Simulation summary

## TiAu2 in I4/mmm
optB86b-vdW results
volume: 16.8 Å³ per atom
measured: volume 16.74 Å³/atom (diffraction)

## Ag3VO4 in C2/c
LDA results
volume: 13.3 Å³ per atom
measured: volume 14.55 Å³/atom (153 K, diffraction)

## Li in Im$\bar{3}$m
HSE06 results
volume: 20.7 Å³ per atom
measured: volume 21.63 Å³/atom (293 K, diffraction)

## RbH$_{2}$PO$_{4}$ in I$\bar{4}$2d
MS2 results
volume: 13.1 Å³ per atom
measured: RbH2PO4 (Fdd2): volume 13.04 Å³/atom (diffraction)

## Ni2TaAl in Fm-3m
RPBE results
volume: 13.7 Å³ per atom

## pyrochlore La$_{2}$Hf$_{2}$O$_{7}$
optB88-vdW results
volume: 14.3 Å³ per atom

## Ba3Er2P4S16 in Pbcn
BLYP results
volume: 27.7 Å³ per atom
measured: volume 24.56 Å³/atom (293 K, diffraction)

## skutterudite RhSb$_{3}$
vdW-DF2 results
volume: 28.6 Å³ per atom
measured: volume 24.59 Å³/atom (diffraction)